Computed values

Calculations on Co4GeSi3 (space group R3) (under 2.5 GPa) with PET-MAD-S 1.6 (machine-learned potential) yield a cell volume per atom of 11 Å3/atom.

Calculations on Pt4S3Se3Te2 (space group Pm) (+1.6% [010] uniaxial strain) with DFT-PBEsol yield a cell volume per atom of 21 Å3/atom.

Calculations on SnZn2Te3 (space group P3m1) (under 2 GPa) with PET-MAD-S 1.6 (machine-learned potential) yield a cell volume per atom of 31 Å3/atom.

With DFT-r2SCAN, we obtain for Cs4Au6S5 (space group P31m) (under 1 GPa) a cell volume per atom of 31 Å3/atom. Experiment gives Cs4Au6S5 (P31m) at ambient pressure a volume of 32.04 Å³/atom (diffraction).

Calculations on CdCl2-type nickel(II) chloride ((0001)-plane biaxial strain: -4.5%) with PBE+D3(BJ) yield a cell volume per atom of 18 Å3/atom. In experiments on unstrained NiCl2 (R-3m), the volume is 20.31 Å³/atom (diffraction).

Calculations on zinc-blende tin carbide with RPBE yield a cell volume per atom of 17 Å3/atom.

Calculations on GeSb (germanium antimonide) (space group Pm-3m) with DFT-r2SCAN yield a cell volume per atom of 23 Å3/atom.

With DFT-PBE, we obtain for In2GaSb3 (space group P3m1) a cell volume per atom of 34 Å3/atom.

With DFT-PBEsol, we obtain for Rb3TaO8 (space group I-42m) a cell volume per atom of 17 Å3/atom. In the lab, Rb3TaO8 (I-42m) shows a volume of 16.76 Å³/atom (diffraction).

With SevenNet-l3i5+D3(BJ) (machine-learned potential), we obtain for BiSbO4 (bismuth antimonate) (space group P21/c) ((001)-plane biaxial strain: -3%) a cell volume per atom of 15 Å3/atom. Experimentally, unstrained BiSbO4 (C2/c) has a volume of 12.86 Å³/atom (293 K, diffraction).

With DFT-r2SCAN, we obtain for Ti2AlN3 (space group C2/m) a cell volume per atom of 9 Å3/atom.

With DFT-PBEsol, we obtain for TaW2N3 (space group P-62c) ((0001)-plane biaxial strain: +1.2%) a cell volume per atom of 10 Å3/atom.

With MACE-MPA-0 (machine-learned potential), we obtain for NaLaHf2O6 (space group P4/mmm) (under 3 GPa) a cell volume per atom of 14 Å3/atom.

Calculations on Ti2N2O (space group Cc) ((001)-plane biaxial strain: -3.6%) with PET-OMat-S (machine-learned potential) yield a cell volume per atom of 10 Å3/atom.

Calculations on fcc ruthenium with PW91 yield a cell volume per atom of 14 Å3/atom. In the lab, Ru (P63/mmc) shows a volume of 13.55 Å³/atom (diffraction).

With MACE-MPA-0 (machine-learned potential), we obtain for BaSrPb2O6 (space group Imm2) a cell volume per atom of 16 Å3/atom.

Calculations on Ti5C2N3 (space group I4/mmm) ((110)-plane biaxial strain: +0.5%) with DFT-PBEsol yield a cell volume per atom of 10 Å3/atom.

With GFN1-xTB (tight binding), we obtain for Ni8GeSi7 (space group Cm) (+1.6% biaxial strain in the (001) plane) (remark: doubtful: it relaxed to a cell whose proportions differ from the given one's by over 8%) a cell volume per atom of 14 Å3/atom.

Calculations on CoNiSi4 (space group R-3m) with DFT (LDA) yield a cell volume per atom of 12 Å3/atom.

With MACE-MPA-0 (machine-learned potential), we obtain for In5P4As (space group R3m) ((0001)-plane biaxial strain: +1.5%) a cell volume per atom of 28 Å3/atom.

Calculations on InGa3Te2Se2 (space group P3m1) (-2.4% biaxial strain in the (0001) plane) with PBE+D4 yield a cell volume per atom of 27 Å3/atom.

Calculations on Pb3Zr2O7 (space group I4/mmm) (under 6 GPa) with DFT-r2SCAN yield a cell volume per atom of 15 Å3/atom.

With DFT-PBEsol, we obtain for InN (indium nitride) a cell volume per atom of 15 Å3/atom. Experimentally, it has a volume of 15.39 Å³/atom (diffraction).

With MACE-MPA-0 (machine-learned potential), we obtain for ScBa2TaO6 (space group P4/mmm) (P4/mmm-type order, 33% pairs of dissimilar atoms) a cell volume per atom of 14 Å3/atom.